At the GGA-PBEsol level, the niobium tungsten oxide Nb3WO8 (space group C2/m, #12) (ε_biax = -0.75% in the (001) plane) shows a volume per atom of 11.4 Å^3/atom.
According to revPBE, fcc Ti has a volume per atom of 17.7 Å^3/atom. In the lab, Ti (P63/mmc) shows a volume of 17.64 Å³/atom (diffraction).
At the GGA-PBEsol level, CuPt-type Ga2AsSb (ε_[0001] = +1.5%, uniaxial) shows a volume per atom of 26.0 Å^3/atom.
At the CHGNet 0.3.0 (machine-learned potential) level, Cs2CdSeSO6 (space group R3m) (at 3 GPa) shows a volume per atom of 17.4 Å^3/atom.
At the PET-OMat-S (machine-learned potential) level, Sn3Al intermetallic (space group P-6m2, #187) shows a volume per atom of 25.7 Å^3/atom.
According to PET-OMat-S (machine-learned potential), the cobalt telluride CoTe (space group P6_3/mmc, #194) has a volume per atom of 17.5 Å^3/atom.
According to PBE+D3(BJ), Ga2TeSe (space group P-6m2) (-2.4% uniaxial strain along [11-20]) has a volume per atom of 26.9 Å^3/atom.
According to MACE-MPA-0 (machine-learned potential), rhombohedral GeSe (space group R3m) has a volume per atom of 23.5 Å^3/atom. As measured, GeSe (Pnma) has a volume of 22.91 Å³/atom (diffraction).
According to PET-MAD-S 1.6 (machine-learned potential), the tungsten chromium oxide W2CrO9 (space group Cmmm, #65) has a volume per atom of 14.2 Å^3/atom.
At the GGA-PBEsol level, Be5Sc (space group P6/mmm) shows a volume per atom of 10.2 Å^3/atom.
According to CHGNet 0.3.0 (machine-learned potential), the gallium aluminum antimonide GaAlSb2 (space group Pm, #6) (ε_[010] = -0.8%, uniaxial) has a volume per atom of 29.8 Å^3/atom.
At the GGA-PBE level, the indium bismuth oxide InBiO2 (space group P6_3/mmc, #194) shows a volume per atom of 19.8 Å^3/atom.